First-principles data

r2SCAN run on ZrNiAl-type HoPdAl finished: formation energy = -0.9 eV atom⁻¹
HSE06 run on MgSiF6 (R-3) finished: computed minimum vertical gap between the valence and conduction bands = 10.41 eV
r2SCANh run on α-GeTe (R3m) finished: volume per atom = 28 A^3/atom; vs observed: GeTe (Fm-3m): volume = 26.81 Å³/atom (diffraction)
AFQMC on the volume (against r2SCAN) run on CuZn2AlTe4 (I-42m) finished: auxiliary-field quantum Monte Carlo correction to the volume = -0.5 %
r2SCAN run on MnRhBi3 (Cmmm) finished: calculated density = 10.05 g cm⁻³, energy relative to the most stable decomposition products = 26 meV atom⁻¹, E_coh per atom = 3.26 eV atom⁻¹, electronic DOS g(E_F) = 0.38 per eV per atom
r2SCAN run on Fe8Co2Ga(100) slab (C2/m) finished: WF = 4.4 eV
HSE06 run on Gd3YO6 (Ia-3) finished: E (HSE06) = 163 GPa, shear modulus = 62.4 GPa, bulk modulus K at the HSE06 level = 142 GPa
HSE06 run on YMoO3 (Pnma) finished: largest local moment = 1.57 μ_B, μ_0M_s = 0.00 T, lowest energy among non-FM spin configurations, referenced to FM = -123 meV per magnetic atom
r2SCAN run on double perovskite Ba2YSbO6 (Fm-3m) finished: shear modulus = 86 GPa, Young's modulus E = 216 GPa
r2SCAN+U run on CrTi2O5 (P-1) finished: formation energy = -3.0 eV atom⁻¹
r2SCAN run on La2Zr2O7 pyrochlore finished: bulk modulus B = 170 GPa; vs observed: bulk modulus = 171 GPa (pyrochlore, 298 K, value for fully dense material, ultrasonic pulse-echo)
r2SCAN+rVV10 run on Na2CuP (Cmcm) finished: shear modulus = 24 GPa, Young's modulus E = 60 GPa
r2SCAN run on antifluorite Mg2Si finished: shear modulus = 51 GPa, Young's modulus E = 119 GPa; vs observed: shear modulus = 47.6 GPa (single crystal, isotropic average of measured single-crystal elastic constants), Young's modulus = 120 GPa (antifluorite)
r2SCAN run on Fe2Pt(116) slab (I41/amd) finished: surface energy = 2.0 J/m²
r2SCAN run on NiRhAl2 (P4/mmm) finished: bulk modulus B = 194 GPa
r2SCAN run on Ta2ZnGa2Al3 (P-4m2) finished: formation energy = -0.3 eV atom⁻¹
HSE06 run on CsYMnSe3 (Cmcm) finished: computed minimum vertical gap between the valence and conduction bands = 3.07 eV
r2SCAN run on Pd4CuHg3 (P4/mmm) finished: net magnetization = 0.0 μB per atom
r2SCAN+rVV10 run on chalcopyrite ZnSiAs2(100) slab finished: surface energy = 1.1 J/m²
r2SCAN run on Y3Ru (Pnma) finished: bulk modulus B = 62 GPa
r2SCAN+U run on Bi2FeGaO6 (Pc), (010) surface finished: surface energy = 0.9 J/m²
r2SCAN+rVV10 run on Rb3(CO3)F (R-3c) finished: formation energy = -2.2 eV atom⁻¹
r2SCAN run on InAsO4·H2O (P-1) finished: calculated density = 4.56 g cm⁻³, energy relative to the most stable decomposition products = 2 meV atom⁻¹, E_coh per atom = 4.08 eV atom⁻¹; vs observed: InAsO4(H2O) (triclinic): density = 4.598 g/cm³ (calculated from X-ray cell)
r2SCAN run on Ti3Ni4As4(110) slab (Immm) finished: surface energy = 1.0 J/m²